Calculated properties

Formula; Space group; Functional; Volume [Å³/atom]; experimental value
lithium actinium neptunium fluoride (Li2AcNpF8); #82; r2SCAN; 14.1; -
LaRh4O8; R-3m; r2SCAN; 13.7; -
Ca2BrCl3; #12; r²SCAN+rVV10; 28.2; -
Cs2PdI2Br4; #139; r²SCAN+rVV10; 35.0; volume 36.38 Å³/atom (diffraction)
C14H8Cl2N2O2; P21/c; r²SCAN+rVV10; 11.1; -
lanthanum selenide (LaSe3); #63; r²SCAN+rVV10; 25.4; -
barium hafnium selenide (Ba2HfSe4); #11; r²SCAN+rVV10; 32.9; -
Pt2As; C2/m; r2SCAN; 17.2; -
MgRuZn6 intermetallic; #12; r2SCAN; 14.3; -
UAu2Al intermetallic; #62; r2SCAN; 20.7; -
Pt13Zn3 intermetallic; #38; r2SCAN; 14.9; -
LaPdAuAl2; P4/nmm; r2SCAN; 20.2; -
ThBi2 intermetallic; #129; r²SCAN+rVV10; 31.7; volume 31.27 Å³/atom (diffraction)
palladium gold germanide (Pd8AuGe2); #71; r2SCAN; 15.4; -
Sc2ZrRu intermetallic; #71; r2SCAN; 20.0; -
HfMo2Ga2; P4/mbm; r2SCAN; 16.2; -